Calculated properties

Within DFT-PBEsol, rhombohedral MgCd₂InPd₆Si₂ in R3m, #160 (remark: doubtful: the cell and its end members may not have kept one structure) is found to have an alloy formation enthalpy from the R3m parent compounds MgCdPd₃Si and CdInPd₃Si of 0.192 meV/atom.
monoclinic KSnFI₂ in P2₁/m, #11 (-1.5% biaxial strain in the (001) plane) was studied in r²SCAN+D3(BJ), where its distance from I to its farthest first-shell neighbor equals 3.169 angstrom and its strain along the (001) plane normal equals 1.448 %.
Within DFT-PBEsol, Zr4CuGa in I422 is found to have a ΔEf of -0.3 eV atom⁻¹.
Within HISS+SOC, tetragonal LaZn₅P in P4/mmm, #123 (on the lattice of LaPd5P) is found to have a calculated band-gap energy of 0.0 eV.
trigonal AgTlSnCl₆ in P312, #149 was studied in optB88-vdW, where its average electron effective mass equals 1.16 m0.
Within RPA@r²SCAN, epsilon-FeSi in P213 is found to have a ΔEf of -0.4 eV atom⁻¹. In the lab, it shows a formation enthalpy of -18.8 kcal/mol (293 K, aluminium solution calorimetry).
Within r²SCAN+SOC, trigonal Zr₃C₂ in P3̄m1, #164 is found to have an atomic volume of 16 Å^3/atom.
cubic ScAgCuIn in F4̄3m, #216 was studied in PET-OMat-S (machine-learned potential), where its minimum optical phonon frequency ω_min at the Γ point (imaginary modes negative) equals 99.09 cm-1.
Within DFT-HSE06, hexagonal AlB₂ in P6/mmm, #191 (+1.2% uniaxial strain along [11-20]) is found to have a DOS within ~0.2 eV of EF of 0.108 states/eV per atom, an E(ε) − E(0) of 1.998 meV/atom and a tension-positive uniaxial stress of 6.436 GPa.
Within PET-OMat-S (machine-learned potential), trigonal Ga₄Al₂PSb₅ in P3m1, #156 (remark: without LO-TO splitting) is found to have a highest optical phonon frequency at Γ of 336 cm-1.
Within PBEsol+D3(BJ), trigonal AcScTeO₆ in P312, #149 (+1% uniaxial strain along [0001]) is found to have a calculated band-gap energy of 3.0 eV.
Within DFT-PBEsol, BiCrO3 in R-3c (remark: not the ground state) is found to have a hole conductivity effective mass (directional harmonic mean) of 3.041 m0 and a largest atomic spin magnetic moment of 2.301 μ_B. In the lab, BiCrO3 (monoclinic distorted perovskite, C2/c) shows an ordered moment of 2.55 μB (powder, for Cr, neutron diffraction).
β-Ga₂Se₃ in Cc, #9 (+1.6% biaxial strain in the (001) plane) was studied in DFT-PBEsol (remark: without LO-TO splitting), where its highest optical phonon frequency at Γ equals 275 cm-1.
monoclinic BiBr₃ in C2/m, #12 (+1% biaxial strain in the (001) plane) was studied in rVV10 (remark: without LO-TO splitting), where its highest optical phonon frequency at Γ equals 156 cm-1.
Within HSE06+D3(BJ), trigonal ordered Ti₀.₅Zr₀.₅Se₂ in P3̄m1, #164 is found to have a ΔEf of -1.4 eV atom⁻¹.
Within DFT-r2SCAN, YRu2P2 in I4/mmm is found to have a ρλ along the c-axis of 11.21 10⁻¹⁶ Ω m².